First-principles data

Calculations on orthorhombic Ag₅Al₆ [Immm, no. 71] (P = 6 GPa) with PET-OMat-S (machine-learned potential) (remark: doubtful: it relaxed to a cell whose proportions differ from the given one's by over 8%) yield a volume of 16.3 Å³/atom.
With HSE06, we obtain for Cs2NaVClF5 [I4mm] a volume of 19.6 Å³/atom.
With r2SCAN+rVV10, we obtain for monoclinic Ru₂GeSi [P2₁, no. 4] (+2.4% biaxial strain parallel to (010)) a volume of 14.0 Å³/atom.
In experiments on Ti2Sn (P63/mmc), the volume is 17.81 Å³/atom (diffraction). Calculations on hexagonal Ti₂Sn [P6₃/mmc, no. 194] with PET-MAD-S 1.6 (machine-learned potential) yield a volume of 18.1 Å³/atom.
With PBEsol, we obtain for Mg2Hg3Te5 [I-4m2] (-0.8% biaxial strain in the (001) plane) a volume of 33.9 Å³/atom.
Calculations on hexagonal Zr₃IrPdIn₃ [P6̄, no. 174] with r²SCAN yield a volume of 20.4 Å³/atom.
Calculations on orthorhombic C₂H₃P [Cmc2₁, no. 36] (P = 3 GPa) with HSE06+D3 yield a volume of 10.9 Å³/atom.
With PET-OMat-S+D3(BJ) (machine-learned potential), we obtain for triclinic Cd₂SnGeP₄ [P1, no. 1] a volume of 23.8 Å³/atom.
With MACE-MPA-0 (machine-learned potential), we obtain for trigonal NbV₅ [P3̄m1, no. 164] (uniaxial strain ∥ [0001]: -2%) a volume of 14.1 Å³/atom.
In the lab, unstrained C2N2S2Se (Pnma) shows a volume of 20.37 Å³/atom (diffraction). With MACE-MPA-0+D3(BJ) (machine-learned potential), we obtain for C2N2S2Se [Pnma] (+1.2% biaxial strain in the (001) plane) a volume of 20.1 Å³/atom.
Calculations on orthorhombic Ir₃Pd [Pmmn, no. 59] with HSE06 yield a volume of 14.2 Å³/atom.
With PBEsol, we obtain for monoclinic PdCu₆Al₇ [P2/m, no. 10] a volume of 13.0 Å³/atom.
Calculations on monoclinic ZrTiS₄ [P2/m, no. 10] (+3% biaxial strain parallel to (100)) with r2SCAN+D3(BJ) yield a volume of 21.8 Å³/atom.
Calculations on Y4Sb3Bi [Cmmm] with r²SCAN yield a volume of 30.4 Å³/atom.
Calculations on KNa2VO4 [I-42m] with PBEsol yield a volume of 15.0 Å³/atom.
With PBEsol, we obtain for hexagonal TiMnAs [P6̄2m, no. 189] (parallel spin configuration) a volume of 13.4 Å³/atom.